Task: estimate the DFT (LDA) result for Ba3CaPb2O8 (P-3m1, No. 164).
Answer: computed energy band gap 1.87 eV

Q: What does HSE06+D3(BJ) give for P2O3 (P21/m, No. 11)?
A: The computed smallest valence-to-conduction band gap at the same k-point is 4.929 eV.

Q: What does vdW-DF-cx give for MgCdSn2O4 (Cmmm, No. 65) (remark: doubtful: it includes the strain energy of another functional's geometry)?
A: The E_f is -1.40 eV atom⁻¹.

Task: estimate the DFT-PBEsol result for CsMg2Zn2As3 (Pmmm, No. 47).
Answer: mean atomic volume 24.3 Å3/atom

Task: estimate the TM result for Y3MoO6 (R-3) (remark: doubtful: a missing or small moment may come from starting with too little spin, or none).
Answer: computed energy band gap 0.00 eV

Task: estimate the vdW-DF result for HfTiAg (P4/mmm, No. 123).
Answer: DOS within ~0.2 eV of E_F 0.550 states/eV per atom

Experimentally, MnNiSi (Pnma) has a saturation moment per atom of 0.8733 μB (saturation magnetization).
Task: estimate the DFT-r2SCAN result for Ni2In-type MnNiSi.
Answer: total magnetic moment per atom 1.19 μB/atom

Task: estimate the DFT-r2SCAN result for Y5ZrZn6 (Immm, No. 71).
Answer: density 5.898 g/cm³, nearest-neighbor distance averaged over all atoms 2.963 angstrom, lattice parameter a 4.985 angstrom, cell parameter along the b axis 6.995 angstrom, cell length c 14.99 angstrom and average distance from the Zr site to its 8 nearest neighbors 2.911 angstrom

Task: estimate the DFT-r2SCAN result for Co2AlPb2 (P-3m1, No. 164).
Answer: DOS within ~0.2 eV of E_F 0.886 states/eV per atom, Voigt–Reuss–Hill shear modulus 13.30 GPa, VRH-averaged elastic modulus E 36.66 GPa, C11 140.3 GPa, C12 55.55 GPa and C13 25.20 GPa

In the lab, Hf2Rh (Fd-3m) shows a formation enthalpy of -201 kJ/mol (give or take 0.016).
Task: estimate the BEEF-vdW result for Hf2Rh (I4/mmm).
Answer: E_f -0.62 eV atom⁻¹

Task: estimate the DFT (LDA) result for Zr2TiVS8 (P-3m1).
Answer: E_f -1.61 eV atom⁻¹

Task: estimate the DFT (LDA) result for Zr3AlN (Cmcm, No. 63).
Answer: DOS within ~0.2 eV of E_F 0.639 states/eV per atom

Q: What does DFT-r2SCAN give for OsTlBr6 (R-3m, No. 166) (-0.75% [11-20] uniaxial strain)?
A: The mean atomic volume is 32.1 Å3/atom.

Task: estimate the DFT-HSE06 result for Sr6In2O (Fm-3m) (-0.5% uniaxial strain along [111]).
Answer: DOS within ~0.2 eV of E_F 1.006 states/eV per atom, strain energy 0.135 meV atom⁻¹ and axial stress under uniaxial loading (tensile positive) -0.261 GPa

Task: estimate the PET-OMat-S (machine-learned potential) result for Zr5Mn3 (P4/mmm, No. 123).
Answer: bulk elastic modulus 103 GPa

Measurements on unstrained SiC (cubic, F-43m) find a smallest direct gap of 6.0 eV (300 K).
Task: estimate the DFT-r2SCAN result for 36H-SiC (+4.5% strain along [0001], no Poisson relaxation).
Answer: computed smallest valence-to-conduction band gap at the same k-point 3.325 eV

Q: What does DFT-PBEsol give for Cu2ZnSiS2Se2 (Fmm2, No. 42) (at a pressure of 12 GPa)?
A: The mean atomic volume is 17.2 Å3/atom.

Q: What does DFT-PBEsol give for BaPbTiNbO6 (I4/mmm, No. 139)?
A: The DOS within ~0.4 eV of E_F is 0.231 states/eV per atom.

Task: estimate the PET-OMat-S (machine-learned potential) result for Ca2Pd4As3Sb (P-4m2) (remark: without LO-TO splitting).
Answer: highest Γ-point phonon frequency 227 cm⁻¹

Task: estimate the DFT (LDA) result for MoCo2Ni (P4/mmm, No. 123).
Answer: average electron speed at the Fermi level 2.226 10⁵ m/s

Q: What does DFT-HSE06 give for MgCdCo2Ni2In2 (P-4m2, No. 115) (at a pressure of 2 GPa)?
A: The computed energy band gap is 0.00 eV.

Task: estimate the TM result for BaNi2Ga (P63/mmc, No. 194) (remark: doubtful: it includes the strain energy of another functional's geometry).
Answer: E_f -0.26 eV atom⁻¹

Q: What does DFT-HSE06 give for AlInTa2O8 (Cm, No. 8) (at the lattice parameters of InFeTa2O8)?
A: The computed energy band gap is 5.50 eV.

Task: estimate the LAK result for WCrS6 (P4/nmm, No. 129).
Answer: DOS within ~0.4 eV of E_F 0.528 states/eV per atom, spin polarisation in the vicinity of the Fermi level 60.81 % and maximum atom-resolved spin moment 1.579 Bohr magnetons

Task: estimate the DFT-r2SCAN result for PbMn2F6 (P-31m, No. 162).
Answer: maximum atom-resolved spin moment 4.608 Bohr magnetons

Task: estimate the MACE-MPA-0 (machine-learned potential) result for Zr2Fe2In (P4/mbm, No. 127).
Answer: bulk elastic modulus 91 GPa

Q: What does DFT-r2SCAN give for LaTaO4 (I41/a, No. 88) (remark: doubtful)?
A: The harmonic mean of the directional hole effective masses is 2.350 mₑ.

Q: What does DFT (LDA) give for CsTlIn2Cl4 (P2/m, No. 10) (remark: doubtful: it includes the strain energy of another functional's geometry)?
A: The E_f is -1.18 eV atom⁻¹.

Q: What does DFT-r2SCAN give for Ca4Ni4Al (C2/m, No. 12) (remark: doubtful)?
A: The DOS within ~0.2 eV of E_F is 0.489 states/eV per atom.

Task: estimate the r2SCAN+D3(BJ) result for C6H5NSe3 (P21/m, No. 11) (at a pressure of 1 GPa).
Answer: density 2.586 g/cm³, nearest-neighbor distance averaged over all atoms 1.297 angstrom and average first-shell bond length around the Se site 1.875 angstrom

Task: estimate the DFT-PBEsol result for NiCuAl4 (P3m1) (-2% biaxial strain in the (10-10) plane).
Answer: mean atomic volume 13.6 Å3/atom

Task: estimate the WC result for MgCd4Se5 (I-4, No. 82).
Answer: harmonic mean of the directional hole effective masses 0.218 mₑ